According to r2SCAN meta-GGA, RuAl3 in P4_2/mnm has a mass density of 4.383 g/cm^3, an average nearest-neighbor distance ⟨d_NN⟩ of 2.442 angstrom, a lattice constant a of 6.490 angstrom, a unit-cell edge length c of 6.549 angstrom and a mean distance between the Al site and its first-shell neighbors of 2.496 angstrom.
According to DFT (PBEsol), FeCoPt3Ni3 in P-4m2 has a mass density of 14.61 g/cm^3, an average nearest-neighbor distance ⟨d_NN⟩ of 2.557 angstrom, a lattice constant a of 3.667 angstrom, a unit-cell edge length c of 7.403 angstrom and an average of the 12 shortest interatomic distances from the Fe site of 2.639 angstrom.
At the DFT (PBEsol) level, SiAl in Cmmm shows a mass density of 2.971 g/cm^3, an average nearest-neighbor distance ⟨d_NN⟩ of 2.693 angstrom, a lattice constant a of 2.693 angstrom, a b-axis length of 4.845 angstrom, a unit-cell edge length c of 4.718 angstrom and an average of the 10 shortest interatomic distances from the Si site of 2.733 angstrom.
According to r2SCAN+rVV10, CdSn2ZnO4 in P4mm has a mass density of 6.691 g/cm^3, an average nearest-neighbor distance ⟨d_NN⟩ of 2.132 angstrom, a lattice constant a of 3.902 angstrom, a unit-cell edge length c of 7.809 angstrom and an average of the 4 shortest interatomic distances from the Cd site of 2.209 angstrom.
According to DFT (PBEsol), Li2VSe2 in I222 has a mass density of 3.650 g/cm^3, an average nearest-neighbor distance ⟨d_NN⟩ of 2.503 angstrom, a lattice constant a of 5.515 angstrom, a b-axis length of 5.985 angstrom and a unit-cell edge length c of 12.28 angstrom.
In the lab, Cs2SiF6 (Fm-3m) shows a = 8.88 Å (K2PtCl6 type). At the DFT (PBE) level, Cs2SiF6 in Fm-3m shows a mass density of 3.605 g/cm^3, an average nearest-neighbor distance ⟨d_NN⟩ of 2.063 angstrom, a lattice constant a of 9.092 angstrom and an average of the 12 shortest interatomic distances from the Cs site of 3.261 angstrom.
According to DFT (PBEsol), Li2AgSbO4 in P-6m2 has a mass density of 4.992 g/cm^3, an average nearest-neighbor distance ⟨d_NN⟩ of 2.060 angstrom, a lattice constant a of 3.645 angstrom, a unit-cell edge length c of 8.889 angstrom and an average of the 5 shortest interatomic distances from the Sb site of 2.042 angstrom.
Measurements on MoTe2 (hexagonal, P63/mmc) find a density of 7.7 g/cm³ (298 K). At the rev-vdW-DF2 level, 1T-MoTe2 in P-3m1 shows a mass density of 7.564 g/cm^3, an average nearest-neighbor distance ⟨d_NN⟩ of 2.752 angstrom, a lattice constant a of 3.530 angstrom, a unit-cell edge length c of 7.145 angstrom and an average of the 3 shortest interatomic distances from the Te site of 2.752 angstrom.
According to DFT (PBEsol), GaAl2N2As in Cm has a mass density of 4.467 g/cm^3, an average nearest-neighbor distance ⟨d_NN⟩ of 2.004 angstrom, a lattice constant a of 14.94 angstrom, a b-axis length of 3.357 angstrom, a unit-cell edge length c of 6.927 angstrom and an angle β between the conventional lattice vectors a and c of 104.0 degrees.
At the DFT (PBE) level, GaAl2P3 in Cc shows a mass density of 2.873 g/cm^3, an average nearest-neighbor distance ⟨d_NN⟩ of 2.383 angstrom, a lattice constant a of 6.744 angstrom, a b-axis length of 11.68 angstrom, a unit-cell edge length c of 6.744 angstrom and an angle β between the conventional lattice vectors a and c of 109.5 degrees.
According to DFT (PBEsol), WCo5 in Pmmm has a mass density of 11.89 g/cm^3, an average nearest-neighbor distance ⟨d_NN⟩ of 2.427 angstrom, a lattice constant a of 2.555 angstrom, a b-axis length of 3.468 angstrom, a unit-cell edge length c of 7.544 angstrom and an average of the 8 shortest interatomic distances from the Co site of 2.471 angstrom.
According to DFT (PBE), In2AgSn in P-3m1 has a mass density of 7.619 g/cm^3, an average nearest-neighbor distance ⟨d_NN⟩ of 3.100 angstrom, a lattice constant a of 3.348 angstrom, a unit-cell edge length c of 10.24 angstrom and an average of the 6 shortest interatomic distances from the Ag site of 3.017 angstrom.
Experiment gives VFe2Al (Fm-3m) a = 5.761 Å. At the DFT (PBEsol) level, L21 VFe2Al shows a mass density of 7.022 g/cm^3, an average nearest-neighbor distance ⟨d_NN⟩ of 2.442 angstrom, a lattice constant a of 5.640 angstrom and an average of the 8 shortest interatomic distances from the V site of 2.442 angstrom.
According to DFT (PBEsol), HfGe2SiO8 in Cmmm has a mass density of 6.810 g/cm^3, an average nearest-neighbor distance ⟨d_NN⟩ of 1.865 angstrom, a lattice constant a of 6.224 angstrom, a b-axis length of 6.394 angstrom, a unit-cell edge length c of 5.880 angstrom and an average of the 6 shortest interatomic distances from the Hf site of 2.037 angstrom.
At the DFT-LDA level, Sr2ZrRuO6 in P4/mcc shows a mass density of 6.149 g/cm^3, an average nearest-neighbor distance ⟨d_NN⟩ of 2.098 angstrom, a lattice constant a of 5.604 angstrom and a unit-cell edge length c of 7.971 angstrom.
At the DFT (PBE) level, InGaN2 in Pna21 shows a mass density of 6.422 g/cm^3, an average nearest-neighbor distance ⟨d_NN⟩ of 2.020 angstrom, a lattice constant a of 5.863 angstrom, a b-axis length of 6.808 angstrom, a unit-cell edge length c of 5.507 angstrom and a minimum nearest-neighbour distance for Ga of 1.965 angstrom.
At the DFT (PBEsol) level, SiTa in I-4m2 shows a mass density of 10.56 g/cm^3, an average nearest-neighbor distance ⟨d_NN⟩ of 2.518 angstrom, a lattice constant a of 4.834 angstrom, a unit-cell edge length c of 2.814 angstrom and an average of the 6 shortest interatomic distances from the Ta site of 2.616 angstrom.
In the lab, Sr2MoO4 (I4/mmm) shows a = 3.92, c = 12.84 Å (K2MgF4 type). At the DFT (PBEsol) level, layered perovskite Sr2MoO4 in I4/mmm shows a mass density of 5.757 g/cm^3, an average nearest-neighbor distance ⟨d_NN⟩ of 2.120 angstrom, a lattice constant a of 3.884 angstrom, a unit-cell edge length c of 12.81 angstrom and an average of the 6 shortest interatomic distances from the Mo site of 1.993 angstrom.
According to DFT-LDA, Sr2MoCrO6 in P4/mmm (remark: not the ground state) has a mass density of 6.106 g/cm^3, an average nearest-neighbor distance ⟨d_NN⟩ of 2.052 angstrom, a lattice constant a of 3.865 angstrom, a unit-cell edge length c of 7.631 angstrom and an average of the 6 shortest interatomic distances from the Cr site of 1.918 angstrom.
At the DFT (PBEsol) level, CaCd2S3 in Cmmm shows a mass density of 4.244 g/cm^3, an average nearest-neighbor distance ⟨d_NN⟩ of 2.583 angstrom, a lattice constant a of 5.138 angstrom, a b-axis length of 14.58 angstrom, a unit-cell edge length c of 3.773 angstrom and an average of the 8 shortest interatomic distances from the Ca site of 3.068 angstrom.
According to DFT (PBEsol), BaSrZr2O6 in Fm-3m has a mass density of 5.822 g/cm^3, an average nearest-neighbor distance ⟨d_NN⟩ of 2.250 angstrom, a lattice constant a of 8.312 angstrom and an average of the 6 shortest interatomic distances from the Zr site of 2.078 angstrom.
According to DFT (PBEsol), InBAs2 in P3m1 has a mass density of 5.662 g/cm^3, an average nearest-neighbor distance ⟨d_NN⟩ of 2.227 angstrom, a lattice constant a of 3.765 angstrom, a unit-cell edge length c of 6.582 angstrom and a mean distance between the As site and its first-shell neighbors of 2.210 angstrom.
According to r2SCAN meta-GGA, PtPd3Si4 in R3 has a mass density of 8.971 g/cm^3, an average nearest-neighbor distance ⟨d_NN⟩ of 2.480 angstrom, a lattice constant a of 6.865 angstrom, a unit-cell edge length c of 8.526 angstrom and an average of the 13 shortest interatomic distances from the Pd site of 2.821 angstrom.
When CdO (Fm-3m) is measured, the density is 8.15 g/cm³ (293 K, crystalline). According to DFT (PBEsol), CdO in F-43m has a mass density of 6.531 g/cm^3, an average nearest-neighbor distance ⟨d_NN⟩ of 2.197 angstrom, a lattice constant a of 5.074 angstrom and an average of the 4 shortest interatomic distances from the Cd site of 2.197 angstrom.